Rb2CoVS4 in Fddd by r2SCAN+rVV10 -> net magnetic moment 0.00 μB/atom
CuRuO3F in P-1 by r2SCAN -> net magnetic moment 0.00 μB/atom
Ba3AlO in Pm-3m by r2SCAN+rVV10 -> net magnetic moment 0.15 μB/atom
TiTa3Mn4 in P4/mmm by r2SCAN -> net magnetic moment 0.06 μB/atom
Fe2NiIr in I4/mmm by r2SCAN -> net magnetic moment 0.00 μB/atom
Ti2CoSi2 in P4/mbm by r2SCAN -> net magnetic moment 0.00 μB/atom
Pu2Pt in Pnma by r2SCAN -> net magnetic moment 3.97 μB/atom
Ca2NiOsO6 in P2_1/c by r2SCAN+U -> net magnetic moment 0.00 μB/atom; vs experiment: saturation moment per atom = 0.048 μB (powder, 5 K, SQUID hysteresis loop to 5 T)
CsCuPaTe3 in Cmcm by r2SCAN+rVV10 -> net magnetic moment 0.00 μB/atom
Ti3Zn7 in C2/m by r2SCAN -> net magnetic moment 0.03 μB/atom
Li4Mn3Fe(BO3)4 in P1 by r2SCAN+U -> net magnetic moment 0.00 μB/atom
ordered Zr1.5Ti1.5Au in Pmm2 by r2SCAN -> net magnetic moment 0.00 μB/atom
Ba3ScNp2O9 in Cm by r2SCAN -> net magnetic moment 0.07 μB/atom
NaCuMnSe2S in Cmcm by r2SCAN -> net magnetic moment 0.52 μB/atom
Ba2Cu2RuO6 in C2/m by r2SCAN -> net magnetic moment 0.00 μB/atom
Fe3TiSb2(PO4)6 in P1 by r2SCAN+U -> net magnetic moment 0.11 μB/atom
Ac2PuO6 in Pnnm by r2SCAN -> net magnetic moment 0.22 μB/atom
Co(BC4N4)2·2H2O in C2 by r2SCAN+rVV10 -> net magnetic moment 0.12 μB/atom
Ti4TaRh5 in P4/mmm by r2SCAN -> net magnetic moment 0.00 μB/atom
Np2Au3Al4Si2 in Cmmm by r2SCAN -> net magnetic moment 0.75 μB/atom
LaMn2As2 in I4/mmm by r2SCAN -> net magnetic moment 0.00 μB/atom
CsCrTe2O8 in P-3 by r2SCAN -> net magnetic moment 0.00 μB/atom
CuMgZnF6 in P4_2nm by r2SCAN -> net magnetic moment 0.00 μB/atom
YMnGe in Pnma by r2SCAN -> net magnetic moment 0.00 μB/atom